Crystal & Space group & System & Theory & Remark & Result & experiment \\
\hline
HfSn$_2$S$_6$ & P$\bar{3}$1m, #162 & - & MACE-MPA-0+D3(BJ) (machine-learned potential) & - & formation energy -0.89 eV/atom & - \\
Cs$_2$TlAlCl$_6$ & Fm$\bar{3}$m, #225 & under biaxial strain of +1.5% in the (111) plane, other dimensions fixed & GLLB-SC & - & hole mass (harmonic mean over directions) 1.593 m_e & - \\
WSe$_2$ & P$\bar{6}$m2, #187 & under biaxial strain of +3% in the (0001) plane, other dimensions fixed & r2SCAN+rVV10 & - & hole mass (harmonic mean over directions) 0.810 m_e; energy relative to the unstrained cell 26.59 meV/atom; mean in-plane stress, positive in tension 6.338 GPa & WSe2 (1H monolayer, P63/mmc): hole mass 0.4 m_e (monolayer, doped, scanning SET compressibility) \\
rock-salt CoO & - & (110) biaxial strain, ε = +0.8% & DFT-PBEsol & not the ground state & density of states within about 0.2 eV of the Fermi level 1.954 states/eV per atom; mean Fermi velocity 1.386 10⁵ m/s; spin polarisation near the Fermi level -68.89 %; largest spin moment on one atom 2.354 μB; energy relative to the unstrained cell -0.671 meV/atom; mean in-plane stress, positive in tension -1.115 GPa & unstrained CoO (NaCl type, Fm-3m): ordered moment 3.8 μB (for Co, extrapolated to 0 K) \\
IrTeBr & P3m1 & - & vdW-DF & without LO-TO splitting & highest zone-center phonon 205 cm-1 & - \\
SrSe$_2$ & C2/c, #15 & - & PET-OMAD-S (machine-learned potential) & - & shear modulus (Hill average) 13.12 GPa; Young's modulus (Hill average) 35.13 GPa; Poisson's ratio (Hill average) 0.339; longitudinal speed of sound in a polycrystal 3.326 km/s; transverse speed of sound in a polycrystal 1.641 km/s; elastic Debye temperature 180.8 K & - \\
Sc$_2$ZrIn & P4/mmm, #123 & - & HSE12s & - & bulk modulus 76 GPa & - \\
ZnTe & P4$_2$/mnm, #136 & - & Stillinger-Weber (force field) & - & volume 31.3 Å³/atom & ZnTe (F-43m): volume 28.22 Å³/atom (diffraction) \\
Heusler MnNi$_2$Sb & - & ε_[001] = -1%, uniaxial & PET-OMat-S (machine-learned potential) & - & energy relative to the unstrained cell 0.021 meV/atom; uniaxial stress, positive in tension -0.069 GPa & - \\
C$_4$H$_{12}$Br$_4$FeP & F$\bar{4}$3m, #216 & (001) biaxial strain, ε = -1% & DSH & - & calculated band gap 5.86 eV & - \\
Ba2Al2O5 & P4/mmm & - & DFT-r2SCAN & - & bulk modulus 141 GPa & - \\
FePdS$_2$ & P$\bar{6}$m2, #187 & at 16 gigapascals & HISS & doubtful & volume 14.5 Å³/atom & - \\
HfPbO$_4$ & Cmmm, #65 & with the lattice vectors of HfSnO$_4$ & TM & - & calculated smallest direct gap 1.651 eV & - \\
YCoOsGe$_2$ & I$\bar{4}$m2, #119 & - & DFT-PBEsol & - & formation energy -0.53 eV/atom & - \\
Be$_2$AsN$_3$ & Cmc2$_1$, #36 & - & DFT-HSE06 & - & calculated band gap 5.13 eV & - \\
Co2NiCu3Sn2 & Pm & +1% uniaxial strain along [001], other dimensions held & SOGGA11 & - & density of states within about 0.2 eV of the Fermi level 0.800 states/eV per atom; spin polarisation near the Fermi level -34.52 %; largest spin moment on one atom 0.887 μB & - \\
Sc2FeRu3C2P2 & Cm & -0.8% biaxial strain in the (100) plane & PET-MAD-S 1.6 (machine-learned potential) & - & volume 13.1 Å³/atom & - \\
Al$_2$Ti$_2$O$_7$ & C2/c, #15 & [001] axis strained by +2.25%, remaining dimensions unchanged & DFT-PBEsol & doubtful & hole mass (harmonic mean over directions) 2.343 m_e & - \\
K$_4$In$_4$As$_3$P & P1, #1 & - & r2SCAN+SOC & - & hole mass (harmonic mean over directions) 0.824 m_e & - \\
Sc$_4$ZrAg$_5$ & P4/mmm, #123 & - & HSE12s & - & calculated band gap 0.00 eV & - \\
Sb2RuTiO6 & C2/m & - & AM05 & - & density of states within about 0.2 eV of the Fermi level 0.245 states/eV per atom & - \\
Hf$_6$RhPb$_2$ & P$\bar{6}$2m, #189 & ε_[0001] = +1%, uniaxial & DFT-PBEsol & - & calculated band gap 0.00 eV & - \\
Ag3CuF8 & R-3m & - & vdW-DF2 & - & lowest optical phonon at the zone centre (negative if imaginary) 37.02 cm⁻¹ & - \\
RuRhNiCo & Cmm2, #35 & - & DFT-PBEsol & - & calculated band gap 0.00 eV & - \\
Co$_4$Pt$_5$Ni & P2/m, #10 & - & DFT-PBEsol & - & volume 12.9 Å³/atom & - \\
Pb$_3$SnSe$_3$Te & Amm2, #38 & - & CAM-B3LYP & doubtful: the run may have ended in a false, metastable or unconverged electronic or spin state & calculated band gap 0.60 eV & - \\
As$_2$S$_3$ & P$\bar{1}$, #2 & - & sX-LDA & - & calculated smallest direct gap 2.613 eV & As2S3 (phase not stated): smallest direct gap 2.9 eV (single crystal, optical absorption and reflectivity) \\
TaRhCoCu & F$\bar{4}$3m, #216 & - & DFT-PBEsol & - & volume 13.1 Å³/atom & - \\
Sr$_2$B$_2$SiO$_7$ & P$\bar{4}$2$_1$m, #113 & - & SevenNet-0 (machine-learned potential) & - & bulk modulus 128 GPa & - \\
4H-SiC & - & - & DFT-PBEsol & - & shear modulus (Hill average) 186.0 GPa; Young's modulus (Hill average) 436.1 GPa; elastic constant C11 496.9 GPa; elastic constant C12 113.5 GPa; elastic constant C13 57.29 GPa & Young's modulus 480 GPa (4H, single crystal, 298 K, p-type layer, doubly-clamped beams, resonant beam frequency), C11 507 GPa (4H, single crystal, Brillouin scattering), C12 95 GPa (hexagonal (4H, 6H), single crystal, one value given for both 4H and 6H), C13 56 GPa (hexagonal (4H, 6H), single crystal, one value given for both 4H and 6H); SiC (phase not stated): shear modulus 192 GPa \\
Ta$_6$PdPt & Pm$\bar{3}$, #200 & ε_[111] = +0.8%, uniaxial & SevenNet-0 (machine-learned potential) & - & energy relative to the unstrained cell 0.204 meV/atom; uniaxial stress, positive in tension 0.477 GPa & - \\
Al$_2$Ga$_3$N$_3$As$_2$ & C2, #5 & (001) biaxial strain, ε = +1.5% & HSE12 & - & calculated smallest direct gap 2.280 eV & - \\